Calculated properties

ordered Sn0.5Ge0.5 (P63mc) was studied in DFT-r2SCAN, where its calculated electronic band gap equals 0.00 eV.
Within r2SCANh, TaMgLu2O5N (P21) is found to have a calculated electronic band gap of 3.55 eV.
orthorhombic CoTe2 was studied in DFT-r2SCAN, where its calculated electronic band gap equals 0.00 eV. In experiments on it, the band gap is 0 eV (a metal, no gap).
Within DFT-HSE06, MoNbBa2O6 (Fm-3m) is found to have a calculated electronic band gap of 1.03 eV.
Within DFT-HSE06, Be2MgH6 (C2/c) is found to have a calculated electronic band gap of 5.91 eV.
Within DFT-r2SCAN, CuLi2As (F-43m) is found to have a calculated electronic band gap of 0.93 eV.
Within DFT-HSE06, Be3AlN3 (P63/mmc) is found to have a calculated electronic band gap of 5.45 eV.
Within DFT-r2SCAN, InCu3O3 (P-1) is found to have a calculated electronic band gap of 0.22 eV.
ordered Cs1.5Rb0.5PbSn (Cc) was studied in DFT-HSE06, where its calculated electronic band gap equals 1.13 eV.
AlP3O6F6 (R-3) (no spin) was studied in r2SCAN+rVV10, where its calculated electronic band gap equals 6.85 eV.
Ba2Ni3Ir5 (P6/mmm) was studied in DFT-r2SCAN, where its calculated electronic band gap equals 0.00 eV.
Within r2SCAN+rVV10, ScLa3As4 (P-3m1) is found to have a calculated electronic band gap of 0.00 eV.